Simulation summary

Calculations on the Al2B3P5(010) surface (Cm) (5.1 Å film) with DFT (LDA) (remark: doubtful: the gap is so narrow that the bands may be crossed or inverted) yield a computed minimum direct band gap of 0.338 eV.
Calculations on Ga3P2As (P3m1) with DFT-PBEsol yield a computed minimum direct band gap of 1.182 eV.
Calculations on Bi2Te3 (R-3m) with vdW-DF-C09 yield a computed minimum direct band gap of 0.268 eV. Measurements on it find a smallest direct gap of 0.18 eV.
Calculations on a sheet of monoclinic GaTe (C2/m) (1 layer) with PBE+D3 (remark: doubtful: the k-mesh, or the interpolation on it, may be too coarse) yield a computed minimum direct band gap of 1.175 eV. When GaTe (C2/m) is measured, the band gap is 1.67 eV (nanostructure, 4 layers, room-temperature photoluminescence peak).
With DFT (LDA), we obtain for a sheet of ordered Bi2Se0.5Te2.5 (P2/m) (2 layers) a computed minimum direct band gap of 0.514 eV.
With PBE+D3(BJ), we obtain for SnHfSe4 (C2/m) a computed minimum direct band gap of 0.726 eV.
With hybrid DFT (HSE06), we obtain for the hexagonal diamond Si(11-20) surface (5.7 Å film, hydrogen-capped) a computed minimum direct band gap of 3.064 eV. In experiments on bulk Si (Fd-3m), the smallest direct gap is 3.4 eV (300 K).
With DFT-PBE, we obtain for the ordered Ga0.5Al0.5Sb(010) surface (Pmc21) (7.5 Å film) a computed minimum direct band gap of 0.937 eV.